We ran MACE-MPA-0 (machine-learned potential) on VFe₂Ni₉ in Immm and found that its volume is 11.3 Å³ per atom.
Experiment gives WC (P-6m2) a volume of 10.32 Å³/atom (diffraction). We ran PET-MAD-S 1.6 (machine-learned potential) on hexagonal tungsten carbide and found that its volume is 10.5 Å³ per atom.
When Ag₂HgPbSe₂Te₂ in Fmm2 is calculated with HSE06 hybrid DFT, the density of states within about 0.2 eV of the Fermi level is 0.100 states/eV per atom.
We ran HSE06 hybrid DFT on GeSi₄C₅ in P3m1 and found that its calculated smallest direct gap is 3.863 eV.
When In₂GeI₄ in C2/m is calculated with MACE-MPA-0 (machine-learned potential), the lowest optical phonon at the zone centre (negative if imaginary) is 17.72 cm⁻¹.
When Y₂Hf₂GeSi in P4mm is calculated with r2SCAN meta-GGA, the formation energy is -0.72 eV per atom.
When Ba₃ZnO in Pm3̄m is calculated with DFT-LDA, the formation energy is -1.11 eV per atom.
We ran DFT-LDA on Ba₄Mn₄Sn₃Ge in I4mm (remark: not the ground state) and found that its density of states within about 0.4 eV of the Fermi level is 1.024 states/eV per atom, its spin polarisation near the Fermi level is -25.42 % and its largest spin moment on one atom is 3.309 μB.
When Ca₃CuAl₃Si₂ in P6̄2m is calculated with HSE06 hybrid DFT (remark: doubtful: it includes the strain energy of another functional's geometry), the formation energy is -0.41 eV per atom.
We ran r2SCAN meta-GGA on SrZrPd2 in P4/mmm (-1.5% biaxial strain in the (001) plane, other dimensions held) (remark: without LO-TO splitting) and found that its highest zone-center phonon is 183 cm⁻¹.
We ran MS-PBEl on CaLa2Zn in P4/mmm (-0.8% biaxial strain in the (100) plane) and found that its calculated band gap is 0.00 eV.
When Co₃PtN in Pm3̄m (-2% biaxial strain in the (001) plane) is calculated with DFT (PBEsol) (remark: without LO-TO splitting), the highest zone-center phonon is 650 cm⁻¹.
When NiSiGe in Pmn2₁ is calculated with HSE06 hybrid DFT, the calculated band gap is 0.00 eV.
We ran SevenNet-0 (machine-learned potential) on Pb₂Sb₂O₇ (lead antimonate) in C2/m (on the lattice of Ca2Sb2O7) and found that its lowest optical phonon at the zone centre (negative if imaginary) is -74.47 cm⁻¹.
When Sr₂Au₂ZnSi₅ in Amm2 (-1% uniaxial strain along [100]) is calculated with r2SCAN meta-GGA, the density of states within about 0.2 eV of the Fermi level is 0.349 states/eV per atom, the energy relative to the unstrained cell is 0.516 meV/atom and the uniaxial stress, positive in tension is -0.713 GPa.
We ran HSE06 hybrid DFT on Pd₂AgZn in P4/mmm and found that its formation energy is -0.49 eV per atom.